First-principles data

Ca2V2O7 (#12); HSE06; theoretical bandgap energy: 4.91 eV [measured: Ca2V2O7 (P-1): band gap 2.67 eV (powder, UV-visible absorption edge)]
RuBe8Ge3Si4P16 (#82); HSE06; theoretical bandgap energy: 1.37 eV
Rb2(OH)Br (#11); HSE06; theoretical min. direct gap: 5.07 eV
cryolite-type Na3YF6 (P21/c); r2SCAN+rVV10; net magnetic moment μ: 0.00 μB per atom
SiAsTe3 (#148); HSE06; theoretical min. direct gap: 1.15 eV; bandgap calculated with spin–orbit coupling (SOC): 0.89 eV
Li4Zr3O8 (#13); r2SCAN+rVV10; formation enthalpy: -3.10 eV atom⁻¹
BaSc2O4 (#15); HSE06; theoretical min. direct gap: 5.60 eV
YFeSi2 (#11), (001) facet; r²SCAN; specific surface energy: 1.59 J/m2
MgGeTeO6 (#163); r2SCAN+U, scaled to measurement; Eem(Mn²⁺) from r²SCAN+U: 2.07 eV
CuHg2InS4 (#31), (110) facet; the study of adsorption in HSE06 (starting from r2SCAN's structures) (remark: at this coverage); energy of hydrogen adsorption with the Heyd–Scuseria–Ernzerhof (HSE06) functional: 1.29 eV
K2Bi8Se13 (#12); r²SCAN; cell volume per atom: 30.8 Å³ per atom
Lu2CoAl3 (#194); r²SCAN; average energy of a set of vacancies: 2.00 eV